First-principles data

| compound | symmetry | case | method | remark | result | observed |
|---|---|---|---|---|---|---|
| cubic zinc monosulfide | - | [110], [001] shear strain component = +3% | MACE-MPA-0 (machine-learned potential) | - | lowest q = 0 optical phonon frequency ν_opt (minus sign if imaginary) 247.2 1/cm | - |
| hexagonal AlB5N6 | P-62m | at p = 1.5 GPa | PBE+D3(BJ) | - | mean atomic volume 9.1 Å³/atom | - |
| hexagonal FeGeMn | P63/mmc | +1% (0001) biaxial strain | LDA | - | magnetic moment per atom 0.84 Bohr magnetons per atom | - |
| CsRbOs4O12 | I-4m2 | - | GGA-PBEsol | - | mean atomic volume 14.4 Å³/atom | - |
| tetragonal In3Ta2 | P4/m | - | PET-OMat-S (machine-learned potential) | without LO-TO splitting | highest optical phonon frequency at Γ 171 1/cm | - |
| orthorhombic MoO9W2 | Cmmm | - | GGA-PBEsol | - | calculated Eg^dir 1.020 eV | - |
| rock-salt BaS | Fm-3m | - | r2SCAN+D3(BJ) | - | mean atomic volume 32.9 Å³/atom | volume 32.58 Å³/atom (diffraction) |
| trigonal ordered NbSe1.5Te0.5 | P3m1 | -1% (0001) biaxial strain | PBE+D3(BJ) | - | calculated bandgap 0.00 eV | - |
| tetragonal CdCs2I6Sn | P4/m | - | GGA-PBE | - | density ρ 4.526 g/cc; average nearest-neighbor distance 3.243 Å; lattice constant a 8.525 Å; lattice constant c 6.353 Å; average Cd-site bond length (6 nearest neighbors) 3.055 Å | - |
| tetragonal ordered Sc0.5Ga0.5N | P4/mmm | at p = 12 GPa | GGA-PBE | - | mean atomic volume 10.2 Å³/atom | - |
| Fe5TiO8 | R-3m | on the lattice of Fe5NiO8 | GGA-PBE | - | average nearest-neighbor distance 1.899 Å; average Ti-site bond length (6 nearest neighbors) 1.966 Å | - |
| TaW2N3 | P-62c | +2.4% biaxial strain in the (0001) plane | GGA-PBEsol | - | mean density of states in a window of roughly ±0.4 eV centred on EF 0.465 states/eV per atom; ΔE vs. the undeformed cell 26.23 meV/atom; average in-plane stress (σxx + σyy)/2 (tensile > 0) 16.57 GPa | - |
| rhombohedral AlGa2InO6 | R3 | - | GGA-PBEsol | - | lattice constant a 5.088 Å; lattice constant c 13.48 Å; density ρ 6.218 g/cc; average nearest-neighbor distance 1.935 Å | - |
| tetragonal HfO2PbS | P4/mmm | - | PET-OMat-S (machine-learned potential) | - | lowest q = 0 optical phonon frequency ν_opt (minus sign if imaginary) -150.3 1/cm | - |
| orthorhombic Ga4Mo | Immm | lattice fixed to that of CrGa4 | GGA-PBE | - | calculated bandgap 0.00 eV | - |
| tetragonal ordered Al0.5Ga0.5 | P4/mmm | at p = 6 GPa | LDA | - | lowest q = 0 optical phonon frequency ν_opt (minus sign if imaginary) 138.5 1/cm | - |
| rhombohedral ordered Mg0.5Cd0.5S | R3m | +2% (0001) biaxial strain | RPBE | - | lowest q = 0 optical phonon frequency ν_opt (minus sign if imaginary) 60.95 1/cm | - |
| orthorhombic Au4P4PbSn | Amm2 | - | vdW-DF2 | - | mean density of states in a window of roughly ±0.2 eV centred on EF 0.411 states/eV per atom | - |
| orthorhombic ordered Sc0.6Al0.4N | Immm | +1% (001) biaxial strain | GGA-PBEsol | - | lattice constant a 3.076 Å; b 4.431 Å; lattice constant c 15.16 Å; density ρ 4.161 g/cc; average nearest-neighbor distance 2.128 Å; shortest bond length from N to its first coordination sphere 2.089 Å | - |
| Zr3Ga2 | P4/mbm | +1.5% biaxial strain in the (001) plane | PET-OMAD-S (machine-learned potential) | - | mean atomic volume 19.6 Å³/atom | unstrained Zr3Ga2 (P4/mbm): volume 19.94 Å³/atom (diffraction) |
| FeCoS2 | R-3m | - | GGA-PBEsol | - | mean density of states in a window of roughly ±0.2 eV centred on EF 0.954 states/eV per atom; mean magnitude of the group velocity on the Fermi surface 1.910 10⁵ m/s; degree of spin polarisation around EF -58.74 %; highest spin moment of any atom 2.887 μB | - |
| trigonal ReSe6SnZr | P3m1 | - | GGA-PBEsol | doubtful: it includes the strain energy of another functional's geometry | formation energy -0.52 eV per atom | - |
| hexagonal S2Te2VW | P-6m2 | - | rev-vdW-DF2 | - | magnetic moment per atom 0.15 Bohr magnetons per atom | - |
| Ca3PBi | Pm-3m | - | GGA-PBEsol | without LO-TO splitting | highest optical phonon frequency at Γ 361 1/cm | - |
| orthorhombic Mn2P2PtRu | Pmn21 | - | r²SCAN | - | mean density of states in a window of roughly ±0.4 eV centred on EF 0.328 states/eV per atom; degree of spin polarisation around EF -12.36 %; highest spin moment of any atom 3.387 μB | - |
| tetragonal NiRhRu | I4mm | - | PET-OMat-S (machine-learned potential) | - | arithmetic mean of the Voigt and Reuss shear moduli 130.6 GPa; Young's modulus (Voigt–Reuss–Hill average) 332.1 GPa; elastic stiffness c11 448.0 GPa; elastic stiffness c12 114.9 GPa; elastic stiffness c13 184.3 GPa; elastic stiffness c33 318.3 GPa | - |
| monoclinic Cl8ScTa | P2 | +2% (001) biaxial strain | LDA | doubtful: it includes the strain energy of another functional's geometry | ΔE vs. the undeformed cell 8.765 meV/atom | - |
| tetragonal ordered ZnS0.5Se0.5 | P-4m2 | ordering with P-4m2 symmetry, 67% of pairs unlike | Stillinger-Weber (force field) | - | energy per atom referenced to the P-4m2-ordered phase with 33% unlike pairs 1.858 meV/atom | - |
| trigonal C5Mo2TaW2 | P3m1 | ordering with P3m1 symmetry, 20% of pairs unlike | GGA-PBE | - | calculated bandgap 0.00 eV | - |
| rhombohedral Li2NbO6Ta | R-3 | +3% (0001) biaxial strain, out-of-plane dimension fixed | HSE06@PBE | - | calculated bandgap 4.52 eV | - |
| Cu2GaAlO4 | P-3m1 | - | GGA-PBE | - | lattice constant a 2.948 Å; lattice constant c 11.48 Å; density ρ 5.529 g/cc; average nearest-neighbor distance 1.898 Å | - |
| SrTiN2 | P4/nmm | at 20 GPa | GGA-PBEsol | - | hole conductivity effective mass (directional harmonic mean) 0.254 m0 | - |